PrAgAl2 intermetallic (R-3m, No. 166) was studied in r2SCAN, where its average volume per atom equals 20.7 Å^3/atom.
Hg7As4Br6 (Pa-3, No. 205) (non-spin-polarized) was studied in r2SCAN+rVV10, where its average volume per atom equals 28.1 Å^3/atom.
Within r2SCAN, KCr3S5 (potassium chromium sulfide) (C2/m, No. 12) is found to have an average volume per atom of 19.2 Å^3/atom.
Ca16Ge16PN31 (C2) was studied in r2SCANh, where its average volume per atom equals 13.4 Å^3/atom.
AgCdInS3 (silver cadmium indium sulfide) (I-42d, No. 122) was studied in r2SCAN, where its average volume per atom equals 24.8 Å^3/atom.
When BaAg2 (Imma) is measured, the volume is 27.99 Å³/atom (293 K, diffraction). BaAg2 intermetallic (P6/mmm, No. 191) was studied in r2SCAN, where its average volume per atom equals 29.8 Å^3/atom.
Within r2SCAN+rVV10, BaNd4Se6 (barium neodymium selenide) (Cmcm, No. 63) is found to have an average volume per atom of 29.1 Å^3/atom.
In the lab, Bi4Ti3O12 (Fmmm) shows a volume of 12.97 Å³/atom (diffraction). Bi4Ti3O12 (I4/mmm) was studied in r2SCAN+rVV10, where its average volume per atom equals 12.4 Å^3/atom.
Within r2SCAN, Ge3SiO8 (P3221) is found to have an average volume per atom of 13.3 Å^3/atom.
β-PtO2 (Pnnm) (no spin) was studied in r2SCAN+U+rVV10, where its average volume per atom equals 10.6 Å^3/atom.
Within r2SCAN+D4, Hf3Te2 (hafnium telluride) (I4/mmm, No. 139) is found to have an average volume per atom of 25.2 Å^3/atom.
Within r2SCAN, Mg3ZnSe4 (P-43m) is found to have an average volume per atom of 25.3 Å^3/atom.
Within r2SCAN, Zr3BSe3 (P2_1/m, No. 11) is found to have an average volume per atom of 20.8 Å^3/atom.
BaPd2Sb2 (I4/mmm) was studied in r2SCAN+rVV10, where its average volume per atom equals 24.6 Å^3/atom.
In experiments on PrNi5 (P6/mmm), the volume is 14.12 Å³/atom (diffraction). PrNi5 intermetallic (P6/mmm, No. 191) was studied in r2SCAN, where its average volume per atom equals 13.9 Å^3/atom.
When Sr3TeO6 (P-1) is measured, the volume is 14.36 Å³/atom (296 K, diffraction). Within r2SCAN, Sr3TeO6 (P2_1/c, No. 14) is found to have an average volume per atom of 14.9 Å^3/atom.
As measured, MgAl2O4 (Fd-3m) has a volume of 9.42 Å³/atom (diffraction). Within PBE0, MgAl2O4 spinel (Fd-3m, No. 227) is found to have an average volume per atom of 9.4 Å^3/atom.
Within r2SCAN+rVV10, Ho2V2O7 pyrochlore is found to have an average volume per atom of 11.2 Å^3/atom.
Measurements on ScS (Fm-3m) find a volume of 17.23 Å³/atom (diffraction). rock-salt ScS (Fm-3m) was studied in r2SCAN+rVV10, where its average volume per atom equals 17.5 Å^3/atom.
Within HSE06, Ba2Ta2O7 (Cmcm) is found to have an average volume per atom of 14.8 Å^3/atom.
Within r2SCAN+rVV10, Sr3Sc2O6 (strontium scandium oxide) (I4/mmm, No. 139) is found to have an average volume per atom of 14.9 Å^3/atom.
Within r2SCAN, Li60Ta11VO60 (lithium tantalum vanadium oxide) (C2/m, No. 12) is found to have an average volume per atom of 9.6 Å^3/atom.
Within r2SCAN, NaRu2GeN (Cmcm, No. 63) is found to have an average volume per atom of 15.1 Å^3/atom.
Ca3YTe4 (Cmmm) was studied in r2SCAN+rVV10, where its average volume per atom equals 30.9 Å^3/atom.
NaY(PO4)F (C2/m, No. 12) was studied in r2SCAN, where its average volume per atom equals 12.0 Å^3/atom.
Experiment gives AgNb3O8 (Ibam) a volume of 11.16 Å³/atom (diffraction). Within r2SCAN, AgNb3O8 (silver niobium oxide) (P2_1/c, No. 14) is found to have an average volume per atom of 12.6 Å^3/atom.
Nb3Te2 (niobium telluride) (I4/mmm, No. 139) (non-spin-polarized) was studied in r2SCAN+rVV10, where its average volume per atom equals 22.6 Å^3/atom.
Within r2SCAN, Hf16Al24C33 (hafnium aluminum carbide) (P3m1, No. 156) (non-spin-polarized) is found to have an average volume per atom of 11.7 Å^3/atom.
Within r2SCAN, Fe3CoNi6 intermetallic (P2_1/m, No. 11) is found to have an average volume per atom of 10.9 Å^3/atom.
Within HSE06, Zr3Al3N (zirconium aluminum nitride) (Fd-3m, No. 227) is found to have an average volume per atom of 16.4 Å^3/atom.
Within r2SCAN, AlSiSe (R-3m, No. 166) is found to have an average volume per atom of 24.1 Å^3/atom.
Within r2SCAN+rVV10, Lu2FeC4 (lutetium iron carbide) (Ibam, No. 72) is found to have an average volume per atom of 11.9 Å^3/atom.